Simulation summary

Sr4ZnIn (space group P4/mmm), (110) surface, 11.2 Å thick film by SOGGA => electron work function 2.72 eV
cubic boron arsenide, phosphorus incorporated on the boron sublattice (PB), 1 out of 27 by r²SCAN+rVV10 (remark: doubtful) => substitution energy 3.58 eV
Ti4Mo3 (space group Cm), (010) surface, 4.7 Å thick film by HSE (remark: doubtful: it includes the strain energy of another functional's geometry) => surface energy γ 2.52 J m-2
MgPt5Al2 (space group I4/mmm), (100) surface, 6.0 Å thick film by HSE => calculated band-gap energy 0.00 eV
Mg4HfAg5 (space group P4/mmm) by SevenNet-l3i5 (machine-learned potential) => arithmetic mean of the Voigt and Reuss shear moduli 18.07 GPa, VRH-averaged elastic modulus E 50.11 GPa, C11 86.02 GPa, C12 68.74 GPa, C13 67.88 GPa, C33 83.01 GPa
SnSSe (space group P2/m), 2D sheet, 2 monolayers by PBEsol+D3(BJ) => valence band maximum below the vacuum level 6.16 eV
ordered W0.25Mo0.75S1.5Te0.5 (space group Pm), neutral tellurium-site vacancy (VTe) (next to 3 Mo), 24-atom simulation cell by GW (G0W0 from r²SCAN) => calculated largest eigenvalue gap in the neighborhood of the Fermi level 0.535 eV, calculated energy separation between the highest filled and lowest empty states 0.535 eV
RbPb2Br5 (space group Fmmm) by HSE => calculated largest eigenvalue gap in the neighborhood of the Fermi level 3.900 eV, calculated energy separation between the highest filled and lowest empty states 3.900 eV; vs expt.: RbPb2Br5 (tetragonal (NH4)Pb2Br5 type, I4/mcm): optical gap 3.36 eV (powder, 300 K, diffuse reflectance UV-Vis)
TaW3S8 (space group Imm2), chlorine incorporated on the sulfur sublattice (ClS) (site 4 of 4), 1 out of 16 by r²SCAN+D3(BJ)-ATM (remark: doubtful: it includes the strain energy of another functional's geometry) => substitution energy -0.27 eV
Ni2Se3 (space group R-3c) by PET-OMat-S (machine-learned potential) => arithmetic mean of the Voigt and Reuss shear moduli 31.14 GPa, VRH-averaged elastic modulus E 84.35 GPa, C11 156.5 GPa, C12 75.43 GPa, C13 81.30 GPa, C33 101.7 GPa
Ti2Ta (space group P6/mmm) by EAM (force field) => arithmetic mean of the Voigt and Reuss shear moduli 32.90 GPa, VRH-averaged elastic modulus E 90.47 GPa, C11 185.0 GPa, C12 108.2 GPa, C13 60.29 GPa, C33 257.8 GPa
Ba2Al (space group I4/mmm) by GGA-PBEsol => DOS within ~0.4 eV of E_F 0.863 states/eV per atom
TiCu2Al3 (space group Pm), neutral titanium-on-aluminum antisite defect (TiAl) (site 1 of 3), relative to the pure elements, supercell of 24 atoms by DFT-LDA (remark: doubtful: it includes the strain energy of another functional's geometry) => energy of formation 0.23 eV
Rb4Zn2PbSn (space group Amm2), neutral Pb-on-Zn antisite, 32-atom cell by GGA-PBEsol => mean outward relaxation of the nearest neighbours around the defect 0.330 Å, largest atomic shift in the host crystal 0.391 Å
ZrNi4In (space group F-43m), cadmium incorporated on the indium sublattice (CdIn), 1 out of 4 by mBEEF => DOS within ~0.4 eV of E_F 0.773 states/eV per atom
La3CePt16In4 (space group P-43m) by r²SCAN+rVV10 => formation energy from the elements -0.88 eV atom⁻¹